Computed values

HSE run on Al2 As1 Ge2 P1 Sr4 (space group Pm, No. 6) finished: computed band gap = 0.66 eV
r2SCAN+D3(BJ) run on Br6 Li2 U1 (space group P-31c, No. 163) (remark: not the ground state; doubtful: the cells may be in different spin or electronic states, so their differences needn't come from the stated change) finished: computed band gap = 0.52 eV
HSE run on Cd1 S1 Se1 Zn1 (space group Pm, No. 6), (010) facet, t_film = 10.1 Å finished: computed band gap = 2.76 eV; vs observed: Cd0.5Zn0.5S0.5Se0.5 (wurtzite, P63mc): band gap 2.45 eV (film, 300 K, optical transmission)
r²SCAN run on In1 N1 Ti2 (space group R-3m, No. 166), (11-20) facet, t_film = 4.6 Å finished: computed band gap = 0.00 eV; vs observed: bulk In1 N1 Ti2 (Cr2AlC type, P63/mmc): band gap 0 eV (a metal, no gap)
optB86b-vdW+SOC run on As1 N2 U2 (space group P-3m1, No. 164), (11-20) facet, t_film = 3.8 Å finished: computed band gap = 0.00 eV
HSE run on Cu1 Mg4 Zn1 (space group I422, No. 97), (100) facet, t_film = 13.1 Å finished: computed band gap = 0.00 eV
HSE run on Eu1 Ge1 Si1 Zn2 (space group Cmcm, No. 63) finished: computed band gap = 0.00 eV
HISS run on orthorhombic cadmium stannate, (110) facet, t_film = 9.7 Å finished: computed band gap = 2.13 eV
GGA-PBEsol run on Hf3 Se4 (space group C2/m, No. 12) finished: computed band gap = 0.00 eV
HISS+SOC run on Au2 Cu1 Ta1, film, in (110) orientation,, approximately 8 Å thick, with Ag on the outermost Au sites finished: computed band gap = 0.00 eV
SCAN+rVV10 run on Tl2InWO3F3 (space group R3) finished: computed band gap = 3.03 eV
r2SCAN+SOC run on Ba1 Pt1 Si1 Sr1 (space group R3m, No. 160), (11-20) facet, t_film = 10.7 Å finished: computed band gap = 0.00 eV
rev-vdW-DF2 run on MnIr2Al4 (space group R-3m), (0001) surface, 13.4 Å film finished: computed band gap = 0.00 eV
TPSSh run on Ag1 In1 Mg2 Se4 (space group I-42m, No. 121) finished: computed band gap = 1.97 eV
GW (G0W0 from r2SCAN) run on Al3 As1 B1 P3 (space group Cm, No. 8) finished: computed band gap = 2.01 eV
GGA-PBEsol run on In1 Pu1 (space group P4/mmm, No. 123), (110) facet, t_film = 8.8 Å finished: computed band gap = 0.00 eV
HSE run on AuAlS2 (space group P42/m), (101) surface, 8.3 Å film finished: computed band gap = 3.66 eV
r2SCAN+rVV10 run on MgCuP (space group P-62m), (10-10) surface, 21.7 Å film (remark: doubtful: the gap is so narrow that the bands may be crossed or inverted) finished: computed band gap = 0.03 eV
HSE run on Fr3CsCuBr3 (space group Amm2) finished: computed band gap = 2.58 eV
r²SCAN run on Co1 Mo2 Ni2 Si4 (space group P-3m1, No. 164), (11-20) facet, t_film = 5.6 Å finished: computed band gap = 0.00 eV
HSE run on F8 Pd1 Pt1 (space group Imm2, No. 44) finished: computed band gap = 2.55 eV
HSE run on Al5 Co2 Hf1 (space group I4/mmm, No. 139), (100) facet, t_film = 3.9 Å finished: computed band gap = 0.00 eV
HSE run on MoCr (space group Fd-3m), (110) surface, 8.5 Å film finished: computed band gap = 0.00 eV
mBEEF run on Ca2 Cu4 Mg1 (space group I4/mcm, No. 140) finished: computed band gap = 0.00 eV
GGA-PBEsol run on ScNi2Ga (space group Fm-3m), (110) surface, 10.5 Å film finished: computed band gap = 0.00 eV
HSE run on Nb4Ir5 (space group I4/mmm) finished: computed band gap = 0.00 eV
evGW0@r2SCAN run on lithium oxide (space group P4_2/mnm, No. 136), (001) facet, t_film = 4.6 Å (remark: doubtful) finished: computed band gap = 5.78 eV; vs observed: bulk Li2O (Fm-3m): band gap 8.0 eV (single crystal)
PBEsol+U run on F6 In1 Mn1 V1 (space group P312, No. 149), (11-20) facet, t_film = 11.0 Å (remark: doubtful: the cells may differ in a second way, such as a distortion that only some of them made, so their differences needn't come from the stated change) finished: computed band gap = 1.67 eV
r²SCAN run on Mn2 S4 V1 (space group C2/m, No. 12), (001) facet, t_film = 5.2 Å finished: computed band gap = 0.00 eV
MS0 run on ordered Hf0.25Ti0.75Se2 (space group P1, No. 1) finished: computed band gap = 0.50 eV
HSE run on ordered In0.5Ga0.5Bi, film, in (110) orientation,, roughly 13 angstroms thick, using the ordered phase's crystallographic axes, outermost bismuth atoms replaced by antimony finished: computed band gap = 0.00 eV
HSE run on YCuS2 (space group P3m1), (11-20) surface, 7.7 Å film finished: computed band gap = 2.78 eV